{"formula": "Hf2MoAs6", "sg": "C222", "xc": "mBEEF", "volume per atom [A^3/atom]": 16.7}
{"formula": "RbAg₃Br₆", "sg": "Cmmm", "case": "keeping the RbAg₃Cl₆ lattice", "xc": "r2SCAN", "average nearest-neighbour interatomic distance [Å]": 2.575, "avg. 1NN shell distance (Br site) [Å]": 2.621}
{"formula": "AsSb", "sg": "Fm-3m", "xc": "rev-vdW-DF2", "remark": "doubtful: the k-mesh, or the interpolation on it, may be too coarse", "DOS within ~0.2 eV of E_F [states/eV per atom]": 0.290, "average Fermi velocity [10⁵ m/s]": 7.021}
{"formula": "β-berlinite (AlPO₄)", "expt.": "AlPO4 (P3121): volume = 12.89 Å³/atom (diffraction)", "xc": "r2SCAN", "volume per atom [A^3/atom]": 14.2}